| Compound | Symmetry | Case | experiment | Theory | Remark | Result |
|---|---|---|---|---|---|---|
| MoMn₃As₃ | C2/m | - | - | r2SCAN+rVV10 | - | formation energy per atom -0.36 eV/atom |
| AlSi3 | P63/mmc | - | - | DFT (r2SCAN) | - | crystal density 2.15 g/cm^3; energy relative to competing phases 203 meV per atom; energy of cohesion 4.20 eV/atom; density of states at the Fermi energy 0.30 per eV per atom |
| BiNi₂TiO₆ | P1 | - | - | r2SCAN+U+rVV10 | - | largest local moment 1.71 μ_B; magnetization 0.00 T; energy gain of the FM state over the most stable alternative spin configuration -29 meV per magnetic atom |
| Ca4NiO5 | Pmn21 | - | - | r2SCAN+U | - | formation energy per atom -2.83 eV/atom |
| Y₂Mn₂O₅ | Pnma | - | - | hybrid DFT (HSE06) | - | largest local moment 4.03 μ_B; magnetization 0.00 T; energy gain of the FM state over the most stable alternative spin configuration -112 meV per magnetic atom |
| Bi₂IrO₇ | Cmmm | - | - | r2SCAN+rVV10 | - | formation energy per atom -0.84 eV/atom |
| MoMn | Cmme | - | - | DFT (r2SCAN) | - | volume per atom 15.1 Å³ per atom |
| Ni₂TiTe₃ | P2₁/m | - | - | r2SCAN+rVV10 | - | calculated bandgap energy 0.00 eV |
| Mg₄VO₅ | R-3m | - | - | r2SCAN+U | - | K0 170 GPa |
| NiGa₂O₄ | Imma | - | NiGa2O4 (alloy, Fd-3m): band gap = 3.8 eV (film, spectroscopic ellipsometry) | r2SCAN+U | - | calculated bandgap energy 2.05 eV |
| NaBaMnTaO₆ | F-43m | - | - | hybrid DFT (HSE06) | - | volume per atom 11.8 Å³ per atom |
| Cu₂FeAlS₄ | I-42m | - | - | hybrid DFT (HSE06) | - | calculated min. direct gap 1.41 eV |
| BaMn₃Se₄ | I-42m | - | - | DFT (r2SCAN) | - | volume per atom 26.6 Å³ per atom |
| SrY2BiSe6 | P1 | - | - | DFT (r2SCAN) | without spin-orbit coupling | calculated bandgap energy 0.15 eV |
| FeAlGe₂ | P4₂/mnm | - | - | DFT (r2SCAN) | - | crystal density 5.82 g/cm^3; energy relative to competing phases 275 meV per atom; energy of cohesion 3.85 eV/atom; density of states at the Fermi energy 0.38 per eV per atom |
| IrZn₄ | C2/c | spin-unpolarized | - | DFT (r2SCAN) | - | formation energy per atom -0.25 eV/atom |
| CuHgO₂ | I4₁/a | - | - | r2SCAN+U | - | volume per atom 12.9 Å³ per atom |
| NiAs-type MgTe | - | - | MgTe (phase not stated): band gap = 3.5 eV (approximate value) | hybrid DFT (HSE06) | - | calculated bandgap energy 1.51 eV |
| CuAlSnF7 | P4/nmm | - | - | r2SCAN+rVV10 | - | largest local moment 0.69 μ_B; magnetization 0.00 T; energy gain of the FM state over the most stable alternative spin configuration -138 meV per magnetic atom |
| YIn₃O₃ | P-3m1 | spin-unpolarized | - | DFT (r2SCAN) | - | formation energy per atom -1.83 eV/atom |
| α-KNO₃ | Pnma | (011)-oriented surface | - | r2SCAN+rVV10 | - | IP 6.13 eV |
| CrSeI | I4₁md | - | - | hybrid DFT (HSE06) | - | calculated bandgap energy 1.10 eV |
| Nb4Co2N | Fd-3m | - | - | DFT (r2SCAN) | - | net magnetization 0.43 μ_B/atom |
| Ca3Ni4 | P-6m2 | - | - | DFT (r2SCAN) | the magnetic order is undecided | largest local moment 0.34 μ_B; magnetization 0.06 T; abs(P(EF)) 40 %; energy gain of the FM state over the most stable alternative spin configuration 1 meV per magnetic atom |